Computed values

Task: estimate the PBEsol result for Sc2CoSiGe in C2/m, No. 12.
Answer: density of states within about 0.2 eV of the Fermi level 0.636 states/eV per atom, shear modulus (Hill average) 79.98 GPa, Young's modulus (Hill average) 197.5 GPa, Poisson's ratio (Hill average) 0.235, longitudinal speed of sound in a polycrystal 6.673 km/s and transverse speed of sound in a polycrystal 3.929 km/s

Q: What does PBEsol give for a neutral vacant Ga site in GdCo3Ga2 in P6/mmm, No. 191 (36-atom cell, from the pure elements)?
A: The defect formation energy is 3.19 eV.

Task: estimate the HSE06+D3(BJ) result for a neutral Se vacancy (site 4 of 4) in SnPt2S2Se4 in P3m1 (36-atom cell).
Answer: computed widest gap near the Fermi level 0.285 eV and computed gap between filled and empty levels 0.285 eV

Task: estimate the r2SCAN+SOC result for a neutral B interstitial in Ca4Ag3Ge in R-3m (32-atom cell, from the pure elements) (remark: doubtful: it includes the strain energy of another functional's geometry).
Answer: defect formation energy 1.85 eV

Q: What does r2SCAN give for a thin (110)-oriented layer of Ir5CoAl4 (about 8 Å thick, with Cu for the outermost Co)?
A: The net moment is 0.15 μB/atom.

Q: What does GFN1-xTB (tight binding) give for Al2PAs in R-3m?
A: The elastic constant C44 is 54.52 GPa and the Poisson's ratio (Hill average) is 0.313.

Q: What does LDA give for HfZrTiNi in I4/mmm (remark: doubtful: it includes the strain energy of another functional's geometry)?
A: The energy of mixing from Hf2TiNi and Zr2TiNi in the P4/mmm structure is 0.422 meV/atom.

Task: estimate the HSE06 result for TaTi2Nb12 in I4/m, No. 87.
Answer: energy of formation 0.02 eV/atom

Q: What does PET-MAD-S 1.6 (machine-learned potential) give for Sn5CdTe3Se3 in P1, No. 1?
A: The energy of formation is -0.38 eV/atom.

Task: estimate the HSE06 result for MnFe3 in P6_3/mmc, No. 194.
Answer: density of states within about 0.2 eV of the Fermi level 0.416 states/eV per atom, spin polarisation near the Fermi level -43.31 % and largest spin moment on one atom 4.031 μB

Q: What does r2SCAN give for the (010) face of CdSnO3 (cadmium metastannate) in P2_1/m, No. 11 (9.8 Å film)?
A: The surface energy is 1.20 J/m2.

Task: estimate the revTPSS result for ordered Al0.5In0.5VO4 in C2/m, No. 12 (remark: doubtful).
Answer: hole mass (harmonic mean over directions) 1.970 m_e

Task: estimate the PBEsol result for neutral La on the Mg site in MgLa7 in Fm-3m, No. 225 (32-atom cell, Mg-rich).
Answer: defect formation energy 0.42 eV

Task: estimate the r2SCAN result for a neutral vacant Cu site in ScCoCuIn in F-43m, No. 216 (32-atom cell).
Answer: density of states within about 0.4 eV of the Fermi level 0.426 states/eV per atom, spin polarisation near the Fermi level 3.39 % and largest spin moment on one atom 1.805 μB

Q: What does PBEsol give for MgPdF6 in R-3, No. 148?
A: The volume is 12.2 Å³/atom.
When it is measured, the volume is 12.06 Å³/atom (diffraction).

Task: estimate the PBEsol result for a (10-10)-oriented PdNi5 surface in P-62m, No. 189 (3.8 Å film).
Answer: surface energy 2.50 J/m2

Task: estimate the r2SCAN result for CuAgHgSiS4 in I-4, No. 82.
Answer: density 5.300 g/cm³, mean distance to the nearest neighbour 2.267 Å, lattice constant a 5.576 Å, lattice constant c 10.65 Å, mean distance from Ag to its 4 nearest neighbours 2.529 Å and mean distance from Cu to its 4 nearest neighbours 2.294 Å

Q: What does r2SCAN give for substitutional Cu on the Pt site (site 2 of 4) in Zr2NbPt9 in P4/mmm, No. 123 (1 in 18)?
A: The lattice constant a is 3.987 Å, the lattice constant c is 12.07 Å, the mean distance from the doped site to its 12 nearest neighbours is 2.823 Å and the change in volume per atom is -0.557 %.

Q: What does PBEsol give for a (110)-oriented Ta5Ru surface in P4/mmm, No. 123 (11.3 Å film)?
A: The density of states within about 0.2 eV of the Fermi level is 0.945 states/eV per atom.

Task: estimate the r2SCAN-L result for substitutional Sn on the Rh site in PuRh3 in Pm-3m, No. 221 (1 in 24) (remark: doubtful: it includes the strain energy of another functional's geometry).
Answer: substitution energy -13.16 eV

Task: estimate the HSE06 result for Pd substituting for Ti in anatase TiO2 in I41/amd (1 in 10).
Answer: lattice constant a 3.781 Å, lattice constant c 9.518 Å, mean distance from the doped site to its 6 nearest neighbours 1.968 Å and change in volume per atom 0.367 %

Q: What does r2SCANh give for substitutional Zn on the Co site in AgCoF4 in Cmmm, No. 65 (1 in 4) (remark: not the ground state; doubtful)?
A: The computed widest gap near the Fermi level is 0.478 eV.

Q: What does AM05 give for In3Al2GaSb6 in P31m, No. 157 (remark: doubtful: it includes the strain energy of another functional's geometry)?
A: The energy of mixing from InGaSb2 and InAlSb2 in the P3m1 structure is 1.604 meV/atom.

Q: What does LDA give for a (10-10)-oriented AgCuNiSn surface in R-3m, No. 166 (5.0 Å film) (remark: doubtful: it includes the strain energy of another functional's geometry)?
A: The surface energy is 1.33 J/m2.

Q: What does HSEsol give for a (001)-oriented wolframite-type zinc molybdate surface (7.3 Å film)?
A: The computed band gap is 3.79 eV.
When bulk ZnMoO4 (wolframite, P2/c) is measured, the band gap is 3.22 eV.

Task: estimate the PBEsol result for a (100)-oriented LaIr2GeP surface in P4/nmm, No. 129 (6.2 Å film).
Answer: work function 4.02 eV

Q: What does OFR2 give for Si substituting for Al in Sr3Al2SnO9 in P-3m1 (16.7% Si) (remark: doubtful: the average over energy may be far from the value at the Fermi level itself, and can even change the other way)?
A: The density of states within about 0.4 eV of the Fermi level is 0.501 states/eV per atom.

Task: estimate the HSE06 result for the (010) face of LaSb2 (lanthanum diantimonide) in P2_1/c, No. 14 (14.5 Å film) (remark: doubtful).
Answer: work function 3.67 eV

Q: What does PBEsol give for substitutional Mo on the Ta site in Y3TaO7 in Cmcm, No. 63 (1 in 4)?
A: The net spin moment of the cell is 1 μB and the largest spin moment on one atom is 0.561 μB.

Q: What does HSE06 give for Pb3CdS2Se2 in R-3m, No. 166?
A: The lattice constant a is 4.197 Å, the lattice constant c is 41.20 Å, the density is 7.577 g/cm³, the mean distance to the nearest neighbour is 2.943 Å and the shortest distance between two atoms is 2.810 Å.

Q: What does PBEsol give for Nb4W2C5 in C2, No. 5?
A: The density of states within about 0.4 eV of the Fermi level is 0.389 states/eV per atom.

Q: What does PBEsol give for a thin (110)-oriented layer of LaNi3Zn2 (about 12 Å thick (on the ordered crystal's own axes), with Pt for the outermost Ni)?
A: The mean distance to the nearest neighbour is 2.499 Å, the height between the outermost atoms is 11.73 Å and the distance from a replaced site to the nearest atom of the rest of the film is 2.468 Å.